| Compound | Symmetry | System | lab value | Theory | Remark | IP [eV] |
|---|---|---|---|---|---|---|
| CoNb2O6 | Pbcn | (010) surface, ending in 6 O over Co, from the bulk band edges | - | hybrid DFT (HSE06) | - | 7.96 |
| HfCaS₃(010) surface | Pnma | CaS termination above S, from the bulk band edges | - | hybrid DFT (HSE06) | - | 5.25 |
| SrCuO₄(011) surface | P-1 | O termination above SrO, from the bulk band edges | - | hybrid DFT (HSE06) | - | 6.65 |
| AuK₂Sb(310) surface | Cmcm | a half-occupied layer of K termination above Sb, a half-occupied layer of K and 2 Au, from the bulk band edges | - | hybrid DFT (HSE06) | - | 2.39 |
| Cu₃V₂O₁₁(001) surface | C2/m | a half-occupied layer of O termination above O, 3 Cu, O, O, 2 O, V and O, from the bulk band edges | - | DFT (r2SCAN) | - | 6.39 |
| La₁₀S₁₉(001) surface | P4₂/n | 2 S termination above S, from the bulk band edges | - | DFT (r2SCAN) | - | 5.59 |
| BiLa₃O₇(011) surface | Cmcm | 2 O termination above O and 2 O, from the bulk band edges | - | hybrid DFT (HSE06) | - | 6.72 |
| rhombohedral NaN₃(10-14) surface | - | N termination above NaN, from the bulk band edges | - | DFT (r2SCAN) | - | 5.84 |
| Sr3NF3 | Pm-3m | (110) surface, ending in half a plane of Sr2F2 over SrNF, from the bulk band edges | - | DFT (r2SCAN) | The ionisation energy lies outside the usual range, so it may be wrong | 1.42 |
| NZP-type CaTi₄P₆O₂₄(0001) surface | - | Ti termination above 3 O, from the bulk band edges | - | hybrid DFT (HSE06) | - | 9.05 |
| Cd₄HgSe₅(11-20) surface | R3m | Cd4HgSe5 termination above Cd4HgSe5, from the bulk band edges | - | hybrid DFT (HSE06) | - | 6.05 |
| MnGeO₃(010) surface | C2/c | 2 O termination above Mn, from the bulk band edges | - | r2SCAN+U | - | 5.69 |
| alpha-NiMoO4 | C2/m | (110) surface, ending in 2 O over NiO, from the bulk band edges | - | r2SCAN+U | - | 6.84 |
| ZnAgLaAs₂(11-20) surface | P3m1 | ZnAgLaAs2 termination above ZnAgLaAs2, from the bulk band edges | - | DFT (r2SCAN) | - | 3.89 |
| SrTe₃O₈(110) surface | P4₂/m | a half-occupied layer of Sr termination above O, from the bulk band edges | - | DFT (r2SCAN) | - | 5.22 |
| γ-Ge3N4 | Fd-3m | (111) surface, ending in half a plane of Ge over 4 N, from the bulk band edges | - | DFT (r2SCAN) | - | 6.03 |
| Sr₂GeSe₂S₂(100) surface | Ama2 | a half-occupied layer of Sr termination above Se, from the bulk band edges | - | r2SCAN+rVV10 | - | 5.03 |
| SeO₂(100) surface | P4₂/mbc | O termination above SeO₂, from the bulk band edges | - | r2SCAN+rVV10 | - | 8.50 |
| NH₄BePO₄(100) surface | Pna2₁ | a half-occupied layer of H termination above a half-occupied layer of N₂H₄O₂, a half-occupied layer of H and Be, from the bulk band edges | - | hybrid DFT (HSE06) | - | 6.80 |
| HgAg₂GeTe₄(110) surface | I-4 | Te termination above AgHg, from the bulk band edges | - | r2SCAN+rVV10 | - | 5.46 |
| Ga₂Ba₂SiO₇(100) surface | P2₁ | a half-occupied layer of Ba termination above O, from the bulk band edges | - | hybrid DFT (HSE06) | - | 3.61 |
| antimonselite (Sb₂Se₃) | - | (100) face, Se termination above Sb, from the bulk band edges | ionisation energy 5.13 eV (orthorhombic, Pbnm setting, (100) face, XPS valence band edge and secondary electron cut-off) | r2SCAN+rVV10 | - | 5.05 |
| MnNiLa₂O₆(010) surface | P2₁/c | 2 O termination above La₂NiMnO₂, from the bulk band edges | - | r2SCAN+U | - | 5.97 |
| cristobalite-type BAsO4 | I-4 | (100) surface, ending in O over O, from the bulk band edges | - | hybrid DFT (HSE06) | - | 11.29 |
| AlCuGeSe₄(001) surface | I-4 | a half-occupied layer of Al termination above 2 Se, from the bulk band edges | - | DFT (r2SCAN) | - | 5.72 |
| Sr₆CaSnB₆O₁₈(11-20) surface | R-3 | O termination above a half-occupied layer of Sr and Sr, from the bulk band edges | - | hybrid DFT (HSE06) | - | 5.23 |
| cubic double perovskite NbCrSr₂O₆(110) surface | - | a half-occupied layer of O termination above Sr₂CrNbO₂, from the bulk band edges | - | r2SCAN+U | - | 5.70 |
| MnBaB₂O₅(11-1) surface | P2₁/c | a half-occupied layer of Ba termination above O, from the bulk band edges | - | hybrid DFT (HSE06) | - | 4.22 |
| CuInSeS | I212121 | (011) surface, ending in Se over In, from the bulk band edges | - | hybrid DFT (HSE06) | - | 5.65 |
| ordered inverse spinel Ga₂MgO₄(110) surface | P4₁22 | a half-occupied layer of Ga termination above MgGaO₄ and Ga, from the bulk band edges | - | hybrid DFT (HSE06) | - | 7.53 |
| BeHg₃S₄(001) surface | I-42m | a half-occupied layer of Hg termination above 2 S, from the bulk band edges | - | hybrid DFT (HSE06) | - | 5.95 |
| alpha-hexacelsian (Al₂BaSi₂O₈) | - | (10-10) face, a half-occupied layer of BaO₂ termination above AlSiO, from the bulk band edges | - | DFT (r2SCAN) | - | 8.00 |